Simulation summary

V$_{2}$Cs$_{2}$Br$_{5}$Cl (#38) was studied in r2SCAN (remark: not the ground state), where its ΔE$_{f}$ equals -1.79 eV/atom.
Within r2SCAN+SOC, Hf$_{2}$YN$_{3}$ (#139) is found to have a ΔE$_{f}$ of -1.88 eV/atom.
TaGe (#141) was studied in optB86b-vdW, where its N(E) within ~0.2 eV of E$_{F}$ equals 0.800 states/eV per atom and its Fermi velocity averaged over the Fermi surface equals 4.348 10⁵ m/s.
Within PBEsol, SnC$_{6}$Si (#156) is found to have a ΔE$_{f}$ of 0.98 eV/atom.
Within PBEsol, PbSn$_{3}$S$_{2}$Se$_{2}$ (#12) is found to have a ΔE$_{f}$ of -0.47 eV/atom.
Within vdW-DF2, RhPd$_{5}$V$_{2}$ (#139) is found to have a theoretical VBM–CBM gap of 0.00 eV.
Sn$_{3}$TeS$_{3}$Se$_{2}$ (#156) was studied in HSE06+D3(BJ), where its volume per atom equals 24.0 Å³ per atom.
Within r2SCAN, ZnBaOSe (#63) is found to have an average electron effective mass of 0.23 m₀.
Al$_{2}$CO (#166) was studied in PBEsol, where its Debye temperature derived from elastic moduli equals 940.4 K.
HgCdSTe (#8) (+3.6% shear, axes [010] and [001]) was studied in r2SCAN, where its ⟨d$_{NN}$⟩ equals 2.617 Å, its minimum first-shell distance around S equals 2.530 Å and its longest S bond length in the first coordination shell equals 2.656 Å.
Within PBEsol, Li2HF (C2/m) is found to have a F–neighbour distance averaged over the 6 closest atoms of 1.996 Å and a H–neighbour distance averaged over the 6 closest atoms of 2.008 Å.
Within M11, ZrZnO$_{3}$ (#62) is found to have a theoretical E$_{g}$^dir of 11.02 eV.
Within r2SCAN, SnHfS$_{4}$ (#15) is found to have an average electron effective mass of 0.61 m₀.
AlInCu$_{2}$Te$_{4}$ (#82) was studied in MS2 (remark: doubtful: it includes the strain energy of another functional's geometry), where its ΔE$_{f}$ equals -0.29 eV/atom.
Au2SiSb (R-3m) was studied in r2SCAN, where its volume per atom equals 20.2 Å³ per atom.
CdLi$_{2}$I$_{4}$ (#111) (biaxial ε$_{∥}$ = -1.2%, (001) plane) was studied in B1WC, where its theoretical VBM–CBM gap equals 3.56 eV.
Ir4Cu3 (R3) (at 20 GPa) was studied in CHGNet 0.3.0 (machine-learned potential), where its lowest ω$_{opt}$(Γ) (< 0 if imaginary) equals 28.25 cm⁻¹.
CuNiTe (#216) was studied in SevenNet-l3i5 (machine-learned potential), where its lowest ω$_{opt}$(Γ) (< 0 if imaginary) equals 99.82 cm⁻¹.
Al$_{3}$InN$_{4}$ (#6) (biaxial ε$_{∥}$ = +2%, (010) plane) was studied in HSE06, where its theoretical VBM–CBM gap equals 3.02 eV.
Within HSE06+D3(BJ), TiSn3SSe7 (P3m1) is found to have a volume per atom of 23.3 Å³ per atom.
Within r2SCAN+SOC, AlHfB$_{4}$ (#191) ((2,2) superlattice) is found to have a theoretical VBM–CBM gap of 0.00 eV.
IrPbNaH$_{6}$ (#156) was studied in PBEsol, where its ΔE$_{f}$ equals -0.15 eV/atom.
GaNi$_{2}$Mn (#123) was studied in SevenNet-0 (machine-learned potential) (remark: doubtful: it relaxed to a cell whose proportions differ from the given one's by over 8%), where its ΔE$_{f}$ equals -0.25 eV/atom. Experimentally, GaNi2Mn (Fm-3m) has a formation enthalpy of -119 kJ/mol (give or take 0.04, by high-temperature direct reaction calorimetry).
BaCO$_{3}$ (#160) (biaxial ε$_{∥}$ = -0.5%, (0001) plane) was studied in r2SCAN+rVV10 (remark: doubtful: it relaxed to a cell whose proportions differ from the given one's by over 8%), where its volume per atom equals 14.4 Å³ per atom. Experimentally, unstrained BaCO3 (Pnma) has a volume of 15.19 Å³/atom (diffraction).
Bi$_{6}$La$_{3}$SbAs$_{2}$ (#12) (biaxial ε$_{∥}$ = -1%, (010) plane) was studied in PBEsol, where its N(E) within ~0.4 eV of E$_{F}$ equals 0.533 states/eV per atom, its energy difference ΔE with respect to the unstrained lattice equals 2.105 meV atom⁻¹ and its direction-averaged in-plane stress σ$_{ip}$ (positive for tension) equals -1.272 GPa.
ZrHfFe$_{2}$Mn$_{2}$Si$_{4}$ (#21) (+1.8% shear, axes [010] and [001]) was studied in HSE06, where its theoretical VBM–CBM gap equals 0.00 eV.
SnGa$_{2}$AgSr (#44) was studied in r2SCAN, where its ΔE$_{f}$ equals -0.39 eV/atom.
Within r2SCAN-L, Rh$_{5}$Ag$_{2}$ (#139) (+2% axial strain in the [001] direction) is found to have a N(E) within ~0.2 eV of E$_{F}$ of 1.184 states/eV per atom.
Within r2SCAN, ZnNi$_{4}$Zr (#216) is found to have a ΔE$_{f}$ of -0.40 eV/atom.
HfTe$_{3}$ (#11) was studied in r2SCAN+D3(BJ), where its N(E) within ~0.4 eV of E$_{F}$ equals 0.280 states/eV per atom and its highest Γ-point phonon frequency of the simulation cell equals 184.6 cm⁻¹.
SrMgTi2N4 (P4mm) was studied in r2SCAN, where its hole eff. mass (directional harmonic avg.) equals 0.451 m₀.
Al$_{2}$GaN$_{3}$ (#129) (biaxial ε$_{∥}$ = +1.2%, (110) plane) was studied in HSE06, where its theoretical E$_{g}$^dir equals 3.732 eV. As measured, Al2GaN3 (alloy, P63mc) has a band gap of 4.87 eV (film, optical transmittance and reflectance).